First-principles data

With rev-vdW-DF2, we obtain for 2H-NbS2 (biaxial ε∥ = +1.5%, (0001) plane) an average volume per atom of 19.2 Å³ per atom. With r²SCAN, we obtain for In (space group Pa-3) an average volume per atom of 27.0 Å³ per atom. In experiments on In (I4/mmm), the volume is 26.14 Å³/atom (diffraction). With rigid-ion Morse (force field), we obtain for rutile GeO2 (space group P4_2/mnm) (+1% [100] uniaxial strain) an average volume per atom of 9.4 Å³ per atom. When unstrained GeO2 (P42/mnm) is measured, the volume is 9.23 Å³/atom (diffraction). Calculations on Cd3Hg3S4Te2 (space group P3m1) with Stillinger-Weber (force field) yield an average volume per atom of 27.5 Å³ per atom. Calculations on Co4Fe3Ni (space group P-4m2) (at p = 3 GPa) with GGA-PBEsol yield an average volume per atom of 10.6 Å³ per atom. With r²SCAN, we obtain for K4Na2SbBi (space group P-6m2) an average volume per atom of 38.4 Å³ per atom. With r²SCAN, we obtain for B2 PdCu (space group Pm-3m) an average volume per atom of 13.4 Å³ per atom. As measured, it has a volume of 13.34 Å³/atom (diffraction). Calculations on LaFeSi2 (space group Cmcm) with r²SCAN yield an average volume per atom of 18.0 Å³ per atom. With GGA-PBEsol, we obtain for Ba2Au5BiSb2 (space group P-4m2) an average volume per atom of 26.8 Å³ per atom. Calculations on Ni2AgSn6 (space group C2/m) with r²SCAN yield an average volume per atom of 21.6 Å³ per atom. With PET-OMat-S (machine-learned potential), we obtain for MnCo2Al2Ga2 (space group P4mm) an average volume per atom of 13.4 Å³ per atom. With MACE-MPA-0 (machine-learned potential), we obtain for YCu2As2 (space group P-3m1) an average volume per atom of 18.8 Å³ per atom. With MACE-MPA-0 (machine-learned potential), we obtain for MgSnS3 (space group C2/c) an average volume per atom of 23.4 Å³ per atom. With PET-OMat-S (machine-learned potential), we obtain for ordered Hg0.5Zn0.5Se0.5Te0.5 (space group P-4m2) an average volume per atom of 30.0 Å³ per atom. Calculations on CoTi2S4 (space group C2/m) (at p = 4 GPa) with r²SCAN yield an average volume per atom of 15.0 Å³ per atom. Calculations on YSc2AlC (space group P4/mmm) with GGA-PBEsol yield an average volume per atom of 19.4 Å³ per atom.